Within r2SCAN+D3(BJ)-ATM+SOC, Bi replacing Si in WSiC$_{2}$ (space group P6$_{3}$mc, #186) (1 in 8) is found to have a density of states N(E) averaged over approximately E$_{F}$ ± 0.4 eV of 0.358 states/eV per atom.
Within DFT (PBEsol), W$_{3}$TiC$_{2}$N$_{2}$ (space group P3m1, #156) is found to have a density of states N(E) averaged over approximately E$_{F}$ ± 0.4 eV of 0.321 states/eV per atom.
Within HSE06@PBE, a (110)-oriented slab of magnesia (MgO) (about 10 Å thick, with Zn for the outermost Mg) is found to have a conduction band minimum below the vacuum level of 4.25 eV.
titanium arsenide (TiAs) (space group P6$_{3}$/mmc, #194) was studied in DFT (PBE) (remark: doubtful: it includes the strain energy of another functional's geometry), where its E$_{f}$ equals -0.92 eV atom⁻¹.
The (100) surface plane of Nb$_{2}$CN (space group C2/m, #12) (20.0 Å film) was studied in RPBE, where its work function Φ equals 3.12 eV.
A two-dimensional crystal of molybdic oxide-II (space group P2$_{1}$/m, #11) (2 layers) was studied in vdW-DF-C09, where its conduction band minimum below the vacuum level equals 6.38 eV. Experimentally, MoO3 (Pnma) has an electron affinity of 6.4 eV.
The (110) surface plane of B2 AgSc (space group Pm-3m, #221) (14.6 Å film) was studied in DFT-LDA, where its density of states N(E) averaged over approximately E$_{F}$ ± 0.2 eV equals 1.059 states/eV per atom.
Within MACE-MPA-0 (machine-learned potential), TaFeBi (space group F-43m) is found to have an average volume per atom of 17.9 Å³ per atom.
The (110) surface of Li (space group Im-3m) (7.3 Å film) was studied in r2SCAN meta-GGA, where its work function Φ equals 3.32 eV. In experiments on Li (Im-3m), the work function is 2.9 eV.
Zn$_{5}$Cd (space group P-6m2, #187) was studied in DFT (PBE), where its density of states N(E) averaged over approximately E$_{F}$ ± 0.4 eV equals 0.293 states/eV per atom.
thallium lead iodide (TlPbI$_{3}$) (space group Cmcm, #63) was studied in DFT (PBE) (remark: doubtful: it includes the strain energy of another functional's geometry), where its E$_{f}$ equals -0.78 eV atom⁻¹.
Within DFT-LDA, the (110) surface of diamond cubic Si (space group Fd-3m) (7.7 Å film, hydrogen-capped) is found to have a conduction band minimum below the vacuum level of 3.77 eV.
Hf substituting for Sc (site 2 of 2) in YSc2AlN4 (space group P2/m) (1 in 8) was studied in DFT (PBE), where its average of the 6 shortest interatomic distances from the doping site equals 2.261 Å.
Within DFT (PBEsol), the (001) surface plane of titanium (Ti) (space group Fm-3m, #225) (8.1 Å film) is found to have an average nearest-neighbour interatomic distance of 2.732 Å, a separation of the film's two opposite outermost atomic planes of 6.081 Å and a minimum distance between any two atoms of 2.732 Å.
Within HSEsol, the (111) surface plane of vacancy-ordered double perovskite rubidium hexachloropalladate (space group Fm-3m, #225) (11.4 Å film) is found to have a conduction band minimum below the vacuum level of 5.21 eV.
A neutral missing N atom (site 5 of 6) in Al$_{2}$Sc$_{3}$YN$_{6}$ (space group P3m1, #156) (48-atom cell, from the pure elements) was studied in MACE-MPA-0 (machine-learned potential), where its ΔE$_{f}$ equals 3.54 eV.
A neutral missing Al atom in MgCuAl4O8 (space group F-43m, cubic) (28-atom cell, from the pure elements) was studied in DFT (PBEsol), where its ΔE$_{f}$ equals 11.05 eV.
Neutral F in an interstitial position in ordered In$_{0.75}$Ga$_{0.25}$Se (space group P3m1, #156) (32-atom cell, from the pure elements) was studied in DFT-LDA (remark: doubtful: it includes the strain energy of another functional's geometry), where its ΔE$_{f}$ equals -2.73 eV.
Zr$_{2}$BC (space group R-3m, #166) was studied in DFT (PBE), where its lattice constant a equals 3.361 Å, its lattice constant c equals 16.96 Å, its density equals 6.161 g/cm^3, its average nearest-neighbour interatomic distance equals 2.379 Å and its minimum distance between any two atoms equals 2.356 Å.
AuPt$_{3}$ (space group C2/c, #15) was studied in DFT (PBEsol), where its E$_{f}$ equals 0.05 eV atom⁻¹.
The (110) surface plane of Ru$_{2}$VTa (space group P4/mmm, #123) (8.3 Å film) was studied in DFT (PBEsol), where its work function Φ equals 4.81 eV.
A two-dimensional crystal of CuSnO$_{2}$ (space group P4mm, #99) (3 layers) was studied in DFT-LDA, where its energy of cleavage equals 0.50 J/m^2.
The (100) surface plane of TiZrN (space group Pmn2$_{1}$, #31) (4.7 Å film) was studied in PET-OMat-S (machine-learned potential), where its surface energy σ equals 2.12 J/m^2.
Within PET-OMAD-S (machine-learned potential), the (100) surface plane of Al$_{4}$ZnCu (space group I422, #97) (9.1 Å film) is found to have a surface energy σ of 1.14 J/m^2.